{"formula": "Ag2GeS3", "sg": "Cc", "experimental value": "Ag2GeS3 (Cmc21): smallest direct gap = 2.13 eV (powder, UV-vis diffuse reflectance)", "xc": "DFT (PBEsol)", "theoretical smallest direct gap [eV]": 0.323}
{"formula": "GaZn2AgS4", "sg": "Ama2, no. 40", "xc": "r2SCAN meta-GGA", "formation energy [eV/atom]": -0.76}
{"formula": "Sn2Cr", "sg": "I4/mcm, no. 140", "xc": "SevenNet-0 (machine-learned potential)", "formation energy [eV/atom]": 0.07}
{"formula": "PbSn2Mg2Te5", "sg": "I4mm", "xc": "PET-OMat-S (machine-learned potential)", "volume [Å³/atom]": 31.2}
{"formula": "C5H6N2O4", "sg": "P-1, no. 2", "xc": "HSE06+D3", "lattice constant a [Å]": 3.658, "lattice constant b [Å]": 9.775, "lattice constant c [Å]": 10.18, "density [g/cm³]": 1.627, "mean distance to the nearest neighbour [Å]": 1.105, "shortest distance from C to its first shell of neighbours [Å]": 1.074}
{"formula": "CuCo4Se8", "sg": "F-43m, no. 216", "case": "+1.2% [001] uniaxial strain", "xc": "vdW-DF3-opt1", "volume [Å³/atom]": 18.1}
{"formula": "Ba6ZnAu", "sg": "I4/mmm", "xc": "PET-MAD-S 1.6 (machine-learned potential)", "shear modulus (Hill average) [GPa]": 7.14, "Young's modulus (Hill average) [GPa]": 18.31, "elastic constant C11 [GPa]": 20.64, "elastic constant C12 [GPa]": 15.42, "elastic constant C13 [GPa]": 8.26, "elastic constant C33 [GPa]": 21.98}
{"formula": "Ga2B4N5As", "sg": "P3m1, no. 156", "xc": "r²SCAN+rVV10", "formation energy [eV/atom]": 0.02}
{"formula": "PtPdFeMg", "sg": "Pmmm, no. 47", "xc": "r2SCAN meta-GGA", "lattice constant a [Å]": 3.557, "lattice constant b [Å]": 5.812, "lattice constant c [Å]": 11.40, "density [g/cm³]": 10.76, "mean distance to the nearest neighbour [Å]": 2.674}
{"formula": "Si", "sg": "R-3m, no. 166", "experimental value": "Si (Fd-3m): volume = 20.02 Å³/atom (298 K, diffraction)", "xc": "DFT (PBEsol)", "volume [Å³/atom]": 14.1}
{"formula": "SnAl5Ni6", "sg": "Cmmm, no. 65", "xc": "r²SCAN+rVV10", "volume [Å³/atom]": 12.3}
{"formula": "AlCr3N2", "sg": "P6_3/mmc, no. 194", "xc": "r2SCAN meta-GGA", "elastic constant C13 [GPa]": 87.31, "elastic constant C33 [GPa]": 368.1, "elastic constant C44 [GPa]": 123.2, "largest spin moment on one atom [μB]": 2.540, "Poisson's ratio (Hill average)": 0.207, "longitudinal speed of sound in a polycrystal [km/s]": 8.100}
{"formula": "Al2Rh3IrW2", "sg": "Cmmm, no. 65", "xc": "PET-OMAD-S (machine-learned potential)", "volume [Å³/atom]": 13.9}
{"formula": "Bi5InBa2", "sg": "I4mm, no. 107", "case": "-2.4% [110] uniaxial strain", "xc": "rev-vdW-DF2", "density of states within about 0.2 eV of the Fermi level [states/eV per atom]": 0.556}
{"formula": "ZrHf4N4", "sg": "I4/m, no. 87", "xc": "DFT (PBEsol)", "elastic constant C33 [GPa]": 437.2, "elastic constant C44 [GPa]": 110.4, "Poisson's ratio (Hill average)": 0.271, "longitudinal speed of sound in a polycrystal [km/s]": 5.754, "transverse speed of sound in a polycrystal [km/s]": 3.226, "elastic Debye temperature [K]": 457.5}
{"formula": "Ru4CoNi3", "sg": "Imm2", "case": "at 20 GPa", "xc": "DFT (PBEsol)", "density of states within about 0.2 eV of the Fermi level [states/eV per atom]": 1.091, "spin polarisation near the Fermi level [%]": -5.61, "largest spin moment on one atom [μB]": 0.788}
{"formula": "NiCo4", "sg": "Immm, no. 71", "case": "under biaxial strain of +1% in the (100) plane", "xc": "DFT (PBEsol)", "lattice constant a [Å]": 2.421, "lattice constant b [Å]": 3.520, "lattice constant c [Å]": 12.32, "density [g/cm³]": 9.312, "mean distance to the nearest neighbour [Å]": 2.421, "shortest distance from Ni to its first shell of neighbours [Å]": 2.421}
{"formula": "Ba6SSe3Te2", "sg": "C2/m, no. 12", "case": "under biaxial strain of -2.4% in the (100) plane", "xc": "r2SCAN meta-GGA", "energy relative to the unstrained cell [meV/atom]": 14.58, "mean in-plane stress, positive in tension [GPa]": -2.606}
{"formula": "CdCaC2O6", "sg": "R-3, no. 148", "xc": "r2SCAN meta-GGA", "density [g/cm³]": 3.812, "mean distance to the nearest neighbour [Å]": 1.495, "lattice constant a [Å]": 4.975, "lattice constant c [Å]": 16.62, "mean distance from the Cd site to its 6 nearest neighbours [Å]": 2.306}
{"formula": "CsMg4SbAs2", "sg": "P4/mmm", "xc": "CAM-B3LYP", "volume [Å³/atom]": 29.1}
{"formula": "SnAgFrCl2F4", "sg": "C2, no. 5", "xc": "DFT (PBEsol)", "volume [Å³/atom]": 25.3}
{"formula": "BN", "sg": "Fmm2, no. 42", "xc": "TASK", "hole mass (harmonic mean over directions) [m_e]": 0.930}
{"formula": "OF2", "sg": "Pnma, no. 62", "case": "under 6 GPa", "xc": "HSE06+D3(BJ)", "theoretical band gap [eV]": 4.95}
{"formula": "W2ZrC2", "sg": "Immm, no. 71", "xc": "SCAN+rVV10", "remark": "doubtful: it includes the strain energy of another functional's geometry", "formation energy [eV/atom]": -0.27}